CuMnSiO$_{4}$ (F222) was studied in r²SCAN+U, where its site magnetic moment (max.) equals 4.05 μ_B, its saturation magnetisation μ_0M_s equals 0.00 T and its energetic preference for ferromagnetism over the lowest-lying alternative ordering equals -30 meV per magnetic atom. Within r²SCAN+rVV10, Y$_{3}$O$_{4}$ (C2/m) is found to have a ρ$_{calc}$ of 5.29 g/cc, a ΔE vs. competing phases of 48 meV/atom and a cohesive energy (E$_{coh}$) of 7.18 eV/atom. Within HSE06, CuMg$_{4}$V$_{2}$O$_{10}$ (C2) is found to have a calculated smallest valence-to-conduction band separation at the same k-point of 2.41 eV, a ρ$_{calc}$ of 3.87 g/cc and a ΔE vs. competing phases of 87 meV/atom. Within HSE06, AcAs (P6$_{3}$/mmc) is found to have a calculated band gap of 0.56 eV. Within r²SCAN+rVV10, AgCu2SbO4 (Immm) is found to have a formation energy per atom of -0.70 eV/atom. KInSe$_{2}$ (C2/c) was studied in HSE06, where its calculated band gap equals 2.53 eV. Measurements on KInSe2 (C2/c) find an optical gap of 2.71 eV (at an unstated temperature, from a Tauc plot of absorption, on a film). LaMnSiB$_{3}$ (I4/mmm) was studied in r2SCAN, where its formation energy per atom equals -0.60 eV/atom. Within AMSET (on r²SCAN's bands), TeS$_{2}$ (P2$_{1}$2$_{1}$2) (light: 520, lifetime: 1, gap: HSE06, bands: semilocal, shift: 0.22) (remark: with an input set by hand) is found to have an electron mobility (μ$_{e}$) of the cell's absorber of 29.0 cm²/(V s) and a μ$_{p}$ in the cell of 57.3 cm²/(V s). KNaRu$_{2}$O$_{6}$ (P4/mmm) was studied in r2SCAN, where its bulk modulus equals 192 GPa. Within r2SCAN, ZnCoFe$_{2}$V$_{2}$O$_{10}$ (Pmn2$_{1}$) is found to have a ρ$_{calc}$ of 4.09 g/cc, a ΔE vs. competing phases of 34 meV/atom and a cohesive energy (E$_{coh}$) of 5.31 eV/atom. Ga (R-3m) was studied in PET-MAD, harmonic, on a structure that the potential relaxed and DFT didn't, where its minimum optical mode frequency at Γ from a machine-learning force field (MLFF, imaginary modes negative) equals 110 cm^-1, its MLIP highest zone-center phonon frequency without the non-analytical correction equals 182 cm^-1, its phonon ω$_{min}$ over cell-doubling q (ML potential, < 0 if imaginary) equals 24 cm^-1, its MLIP minimum phonon frequency ω$_{min}$ (negative if imaginary, otherwise 0) equals 0 cm^-1, its phonon ω$_{max}$ (MLIP) equals 201 cm^-1 and its average phonon frequency from a machine-learning interatomic potential equals 119 cm^-1. Measurements on Ga (Cmce) find a highest zone-centre phonon of 246 cm⁻¹ (Raman scattering). LiPaUO$_{6}$ (C2/m) was studied in DD-r²SCANH with spin-orbit coupling, where its smallest vertical gap relative to the band gap E$_{g}$, both from DD-r2SCANH equals 0.06 eV. Mn$_{2}$F$_{5}$ (C2/c) was studied in r²SCAN+U+rVV10, where its calculated smallest valence-to-conduction band separation at the same k-point equals 0.93 eV. In2Sn3Si2 (P1) was studied in r2SCAN, where its volume per atom equals 28.4 A^3/atom. Zr$_{2}$Ir$_{3}$Pt$_{3}$ (P4mm) was studied in r2SCAN, where its ρ$_{calc}$ equals 17.63 g/cc, its ΔE vs. competing phases equals 2 meV/atom, its cohesive energy (E$_{coh}$) equals 7.18 eV/atom and its D(E$_{F}$) equals 0.52 per eV per atom. PbCl$_{2}$ (Fm$\bar{3}$m) was studied in r2SCAN, where its bulk modulus equals 42 GPa. When PbCl2 (Pnma) is measured, the bulk modulus is 34 GPa. Within r²SCAN+U, tetragonal MnV$_{2}$O$_{4}$ (I4$_{1}$/a) is found to have a bulk modulus of 175 GPa. NiTi$_{2}$NbN$_{5}$ (Cm) was studied in r2SCAN, where its formation energy per atom equals -1.09 eV/atom. Cu2MnSnO4 (P2/m) (start: HSE06) was studied in spin-polarised G₀W₀@HSE06 (with r²SCAN+U's spin-orbit coupling added), where its HSE06+G0W0 band gap with spin-orbit coupling equals 2.43 eV, its exchange splitting of the conduction band minimum from G0W0 on top of HSE06 including spin-orbit coupling equals 0.00 eV and its offset of the lowest unoccupied d level above the conduction band edge from HSE06-based G₀W₀ including spin-orbit coupling equals 3.87 eV. LiBeGe$_{14}$Bi(111) surface (F$\bar{4}$3m) was studied in r2SCAN, where its surface energy σ equals 0.90 J m⁻². Hf$_{2}$NbFe (P$\bar{3}$m1) was studied in r2SCAN (remark: the magnetic order is undecided), where its net magnetization equals 0.43 μB/atom. Hf2Ti2Mn6BeSi (P-3m1) was studied in r2SCAN, where its ρ$_{calc}$ equals 7.77 g/cc, its cohesive energy (E$_{coh}$) equals 4.41 eV/atom and its D(E$_{F}$) equals 0.792 per eV per atom. Cs$_{10}$Rb$_{2}$TiPb$_{5}$Sn$_{3}$S$_{4}$ (P1) was studied in r2SCAN, where its electronic part of the relative permittivity at the r²SCAN level equals 5.83. Within HSE06+D3, Rh$_{2}$Te$_{6}$O$_{15}$ (R$\bar{3}$) is found to have a calculated band gap of 1.89 eV. HgIn$_{2}$Te$_{2}$(0001) surface (P$\bar{3}$m1) was studied in r²SCAN+rVV10, where its surface energy σ equals 0.12 J m⁻². Sc2Rh (I4/mmm) was studied in r2SCAN, where its ρ$_{calc}$ equals 5.51 g/cc, its cohesive energy (E$_{coh}$) equals 5.17 eV/atom and its D(E$_{F}$) equals 0.723 per eV per atom. Within r2SCAN, MnFe$_{2}$Al$_{2}$(001) surface (I4mm) is found to have a surface energy σ of 1.76 J m⁻². HfTaN$_{3}$ (Pba2) was studied in r2SCAN, where its ρ$_{calc}$ equals 11.00 g/cc, its ΔE vs. competing phases equals -31 meV/atom and its cohesive energy (E$_{coh}$) equals 7.32 eV/atom. KSr2Ni2O6 (P-1) was studied in r²SCANh, where its formation energy per atom equals -1.89 eV/atom. Within PBEsol+DMFT at 600 K with a fixed double counting, paramagnetic, Co5AlSi2 (P4/mmm) (double counting: fixed, bands: pbesol, kelvin: 600) is found to have a charge gap of the paramagnetic DMFT solution of 0.0 eV, a m*/m$_{DFT}$ from DMFT of 3.43, a linear specific-heat coefficient γ (DMFT, per f.u.) of 69.2 mJ/(mol K²), a maximum single-axis long-lived local moment of the paramagnetic phase from DMFT of 1.40 μ_B and a largest single-axis instantaneous local moment from dynamical mean-field theory of 1.79 μ_B. BiNbReO$_{6}$ (Pc) was studied in HSE06, where its volume per atom equals 13.8 A^3/atom. Within r2SCAN, YNbCo (P4/nmm) is found to have a calculated band gap of 0.00 eV.